rSCAN gives HfSnO4 (hafnium tin oxide) (No. 8) (remark: doubtful: it includes the strain energy of another functional's geometry) a ΔHf of -2.84 eV/atom.
r2SCAN gives intermetallic Co2TiAl4 (No. 8) (-1.5% uniaxial deformation along [001]) an average volume per atom of 13.2 Å3/atom.
WC predicts that Ta3VC4 (tantalum vanadium carbide) (No. 221) has a DOS near EF (about ±0.2 eV) of 0.425 states/eV per atom.
SevenNet-l3i5 (machine-learned potential) predicts that YFe2 (P63/mmc) has a ΔHf of -0.11 eV/atom.
PBEsol predicts that InGaAlAs3 (indium gallium aluminum arsenide) (No. 44) has a conduction-band effective mass of 0.04 m₀.
vdW-DF-cx predicts that hexagonal diamond tin has an average volume per atom of 35.8 Å3/atom. Experiment gives Sn (I41/amd) a volume of 27.05 Å³/atom (diffraction).
PET-OMat-S (machine-learned potential) gives Zn3STe2 (No. 8) ((010) biaxial strain, ε = -1.5%) an average volume per atom of 25.7 Å3/atom.
PBE gives AuAg2In3 (Amm2) (+1% uniaxial strain along [100]) a DOS near EF (about ±0.2 eV) of 0.284 states/eV per atom.
MEAM (force field) gives intermetallic MnFeCo2 (No. 44) ((001) biaxial strain, ε = -1.2%) an average volume per atom of 11.3 Å3/atom.
rVV10 predicts that Ge2SeCTe5 (No. 156) has an average volume per atom of 27.0 Å3/atom.
PBE predicts that TlCu3O2 (thallium copper oxide) (No. 166) (remark: without LO-TO splitting) has a highest Γ-point phonon frequency of 601 1/cm.
PBEsol predicts that Sn5C7Si4 (No. 156) has an average volume per atom of 14.6 Å3/atom.
r2SCAN gives HCoSe2 (No. 63) (P = 10 GPa) a cell parameter a of 3.441 Å, a cell parameter along the b axis of 14.90 Å, a cell parameter along the c axis of 4.653 Å, a calculated density of 6.066 g/cm^3, an average nearest-neighbor distance ⟨dNN⟩ of 2.001 Å and a d_min(H–first shell) of 1.694 Å.
r2SCAN predicts that Pb6SiC5 (Cm) has a ΔHf of 1.08 eV/atom.
PBE predicts that rutile iron(II) fluoride (remark: not the ground state) has an average volume per atom of 12.6 Å3/atom. In experiments on it, the volume is 12.17 Å³/atom (diffraction).
SevenNet-0 (machine-learned potential) predicts that C49 hafnium disilicide has an average volume per atom of 16.4 Å3/atom. In experiments on HfSi2 (Cmcm), the volume is 16.23 Å³/atom (diffraction).